When VNbO4 in Cmmm is calculated with PBEsol, the N(E) within ~0.2 eV of EF is 0.564 states/eV per atom, the spin polarization P close to the Fermi level is 82.53 % and the maximum spin magnetic moment on a single atom is 1.482 μ_B.
We ran rev-vdW-DF2 on Ge2Si3C3Sn2 in P3m1, no. 156 and found that its N(E) within ~0.2 eV of EF is 0.151 states/eV per atom.
When LiGa in Fd-3m is calculated with PBE (remark: doubtful), the N(E) within ~0.2 eV of EF is 0.146 states/eV per atom.
When rock salt GaP is calculated with PBE+D4, the N(E) within ~0.2 eV of EF is 0.526 states/eV per atom, the avg. Fermi velocity vF is 8.351 10⁵ m/s, the isotropic shear modulus μ (Hill approximation) is 38.26 GPa, the Young's modulus (Voigt–Reuss–Hill average) is 101.6 GPa, the relative energy vs. the sphalerite-type polymorph is 340.6 meV/atom and the Poisson's ratio from the Hill-averaged bulk and shear moduli is 0.328. Experiment gives GaP (F-43m) a shear modulus of 56 GPa (polycrystal, 298 K), a Young's modulus of 142 GPa and a Poisson's ratio of 0.244 (isotropic average of measured elastic constants).
When Ag3Al in I4/mmm, no. 139 (using the Hg3Al cell parameters) is calculated with PBE, the N(E) within ~0.2 eV of EF is 0.318 states/eV per atom and the avg. Fermi velocity vF is 8.425 10⁵ m/s.
We ran TPSS on α-Ti in P6_3/mmc, no. 194 and found that its N(E) within ~0.2 eV of EF is 1.070 states/eV per atom and its avg. Fermi velocity vF is 2.808 10⁵ m/s.
We ran AM05 on Sr2TiRuO6 in I4/m, no. 87 (remark: doubtful: the cells may be in different spin or electronic states, so their differences needn't come from the stated change) and found that its N(E) within ~0.2 eV of EF is 0.361 states/eV per atom.
When NiSi2 in Fm-3m, no. 225 is calculated with PBE, the N(E) within ~0.2 eV of EF is 0.299 states/eV per atom and the avg. Fermi velocity vF is 6.910 10⁵ m/s.
When Nb3Mo3AgAl in Pmm2, no. 25 (under uniaxial strain of +2.4% in the [010] direction, other dimensions fixed) is calculated with PBEsol, the N(E) within ~0.2 eV of EF is 1.078 states/eV per atom, the total energy per atom referenced to zero strain is 9.400 meV/atom and the σ_uniaxial (tensile > 0) is 7.779 GPa.
When W2MoN3 in P-6m2, no. 187 is calculated with WC, the N(E) within ~0.2 eV of EF is 0.529 states/eV per atom.
We ran PBEsol on Ag2InSn in P3m1 (+2% biaxial strain in the (0001) plane) (remark: doubtful) and found that its N(E) within ~0.2 eV of EF is 0.345 states/eV per atom.
When shandite-type Ni3Sn2S2 in R-3m (at 10 GPa) is calculated with LDA, the N(E) within ~0.2 eV of EF is 0.445 states/eV per atom.
When MnVAs2 in P-3m1, no. 164 is calculated with r2SCAN, the N(E) within ~0.2 eV of EF is 0.550 states/eV per atom, the avg. Fermi velocity vF is 3.543 10⁵ m/s, the spin polarization P close to the Fermi level is 27.83 % and the maximum spin magnetic moment on a single atom is 3.404 μ_B.
We ran PBEsol on TiGe in P6_3/mmc, no. 194 and found that its N(E) within ~0.2 eV of EF is 0.271 states/eV per atom.
We ran PBEsol on HfVN2 in P4/mmm, no. 123 (remark: not the ground state) and found that its N(E) within ~0.2 eV of EF is 0.739 states/eV per atom, its avg. Fermi velocity vF is 3.746 10⁵ m/s, its spin polarization P close to the Fermi level is 45.00 % and its maximum spin magnetic moment on a single atom is 1.095 μ_B.
When WReS2Se2 in P3m1, no. 156 is calculated with LDA, the N(E) within ~0.2 eV of EF is 0.485 states/eV per atom.
We ran WC on Ni3Fe in C2/m, no. 12 and found that its N(E) within ~0.2 eV of EF is 1.174 states/eV per atom, its avg. Fermi velocity vF is 2.549 10⁵ m/s, its spin polarization P close to the Fermi level is -70.72 % and its maximum spin magnetic moment on a single atom is 2.611 μ_B. As measured, Ni3Fe (Pm-3m) has an ordered moment of 2.75 μB (for Fe, neutron diffraction).
When CsCl-type NiAl is calculated with SCAN, the N(E) within ~0.2 eV of EF is 0.400 states/eV per atom and the avg. Fermi velocity vF is 7.191 10⁵ m/s.
When Sn2SbVO6 in Pmm2, no. 25 is calculated with SCAN, the N(E) within ~0.2 eV of EF is 0.161 states/eV per atom, the spin polarization P close to the Fermi level is 42.05 % and the maximum spin magnetic moment on a single atom is 0.982 μ_B.
When CoTi in Pm-3m (on the lattice of CoFe) is calculated with r2SCAN+rVV10 (remark: doubtful), the N(E) within ~0.2 eV of EF is 0.621 states/eV per atom, the spin polarization P close to the Fermi level is 67.53 % and the maximum spin magnetic moment on a single atom is 1.066 μ_B.
We ran BLYP on CoNi3Al4 in R3 and found that its N(E) within ~0.2 eV of EF is 0.646 states/eV per atom.
We ran WC on alpha-Sn and found that its N(E) within ~0.2 eV of EF is 0.059 states/eV per atom.
When SnCdTe2 in P-6m2, no. 187 is calculated with PBE, the N(E) within ~0.2 eV of EF is 0.202 states/eV per atom.
When CuTiO2 in R-3m (+4.5% biaxial strain in the (0001) plane, other dimensions held) is calculated with PBEsol, the N(E) within ~0.2 eV of EF is 0.758 states/eV per atom, the avg. Fermi velocity vF is 2.220 10⁵ m/s, the total energy per atom referenced to zero strain is 39.55 meV/atom and the direction-averaged in-plane stress σip (positive for tension) is 11.77 GPa.